Calculations on HfZn3Ga3 (R-3m) with DFT (r2SCAN) yield a mean atomic volume of 18 Å³ per atom.

With SevenNet-l3i5 (machine-learned potential), we obtain for Pb3Ge4S3Se4 (#160) a mean atomic volume of 25 Å³ per atom.

In experiments on WP (Pnma), the volume is 14.39 Å³/atom (diffraction). Calculations on WP (tungsten monophosphide) (#109) with hybrid DFT (HSE06) yield a mean atomic volume of 14 Å³ per atom.

Calculations on AlBN2 (#160) (at 4.5 GPa) with DFT (PBEsol) yield a mean atomic volume of 8 Å³ per atom.

Experiment gives unstrained VRh (P4/mmm) a volume of 13.58 Å³/atom (diffraction). With DFT (PBEsol), we obtain for VRh (Cmmm) (+4.5% biaxial strain in the (100) plane) a mean atomic volume of 14 Å³ per atom.

With DFT (r2SCAN), we obtain for Y2RuFeZn (#44) a mean atomic volume of 20 Å³ per atom.

With r²SCAN+SOC, we obtain for TiWZn4 (#123) a mean atomic volume of 14 Å³ per atom.

Experiment gives unstrained VPt (P4/mmm) a volume of 14.08 Å³/atom (diffraction). With DFT (PBEsol), we obtain for L10 VPt (+2% uniaxial strain parallel to [001]) a mean atomic volume of 14 Å³ per atom.